SevenNet-l3i5 (machine-learned potential) gives Co6Al (space group R-3, rhombohedral) (at 3 GPa) a mean atomic volume of 11 Å^3/atom.
DFT-r2SCAN predicts that Ca2Cu3Ga (space group R-3m, rhombohedral) has a mean atomic volume of 18 Å^3/atom.
DFT-r2SCAN predicts that cubic spinel MgV2O4 (remark: not the ground state) has a mean atomic volume of 11 Å^3/atom. Experiment gives it a volume of 10.66 Å³/atom (diffraction).
r2SCAN+D3(BJ) gives C18H10O2 (space group P21/c, monoclinic) a mean atomic volume of 10 Å^3/atom.
DFT-r2SCAN predicts that HfZrPt2Pd4 (space group P4/mmm, tetragonal) (-0.8% biaxial strain in the (110) plane) has a mean atomic volume of 16 Å^3/atom.
PET-OMat-S (machine-learned potential) predicts that NbIr (space group Pnma, orthorhombic) has a mean atomic volume of 16 Å^3/atom. In experiments on NbIr (P4/mmm), the volume is 15.68 Å³/atom (diffraction).
SG4 predicts that Sc3Cu2Zn (space group P4/mmm) has a mean atomic volume of 17 Å^3/atom.
DFT-r2SCAN gives Ti5Mo4Al (space group P4/mmm, tetragonal) a mean atomic volume of 16 Å^3/atom.
r2SCAN+D3(BJ) predicts that ordered Al3Te3.5Se0.5 (space group Pm, monoclinic) (at 1.5 GPa) has a mean atomic volume of 25 Å^3/atom.
DFT-PBEsol gives Hf4Fe3Pt (space group P4/mmm, tetragonal) a mean atomic volume of 16 Å^3/atom.
LAK gives B2 TaRu (space group Pm-3m) (at 4.5 GPa) a mean atomic volume of 16 Å^3/atom. In the lab, TaRu (Pm-3m) at ambient pressure shows a volume of 16.19 Å³/atom (diffraction).
DFT-PBEsol gives MgIr2Ga2 (space group P4/mbm) (at 6 GPa) a mean atomic volume of 15 Å^3/atom.
rev-vdW-DF2 predicts that Ag2CoGeSe4 (space group Pmn21, orthorhombic) (spins parallel) has a mean atomic volume of 24 Å^3/atom.
DFT-r2SCAN predicts that Ba3RhC3N3 (space group P63/m, hexagonal) (at 8 GPa) has a mean atomic volume of 19 Å^3/atom.
r2SCAN+D3(BJ) predicts that Nb2W2S7Se (space group P3m1) has a mean atomic volume of 19 Å^3/atom.
DFT-PBEsol gives Cu3AsS4 (space group I-42m) (+1.2% biaxial strain in the (100) plane) a mean atomic volume of 18 Å^3/atom. When unstrained Cu3AsS4 (Pmn21) is measured, the volume is 18.37 Å³/atom (diffraction).
PET-OMat-S (machine-learned potential) predicts that Ni3Cu2Ga (space group Cmmm, orthorhombic) has a mean atomic volume of 12 Å^3/atom.
DFT-PBEsol predicts that HfAgSi2 (space group P4/nmm) has a mean atomic volume of 16 Å^3/atom.
r2SCAN+D3(BJ) predicts that Sb2InSn (space group P4/mmm) (-1% biaxial strain in the (001) plane) has a mean atomic volume of 27 Å^3/atom.
DFT-PBEsol gives Rb2CaH4 (space group I4/mmm, tetragonal) a mean atomic volume of 21 Å^3/atom. As measured, it has a volume of 21.57 Å³/atom (diffraction).
PET-OMat-S (machine-learned potential) predicts that Mg2Co2Ga3 (space group C2/m, monoclinic) (+1% biaxial strain in the (001) plane) has a mean atomic volume of 16 Å^3/atom.
MACE-MPA-0 (machine-learned potential) gives FeCo3Ni4 (space group Immm) (+0.8% biaxial strain in the (100) plane) a mean atomic volume of 11 Å^3/atom.
DFT-PBEsol predicts that La8Sb3As2S3 (space group C2/m, monoclinic) (-1% uniaxial strain along [001]) has a mean atomic volume of 29 Å^3/atom.
DFT-PBEsol gives TaMo8 (space group I4/mmm, tetragonal) a mean atomic volume of 16 Å^3/atom.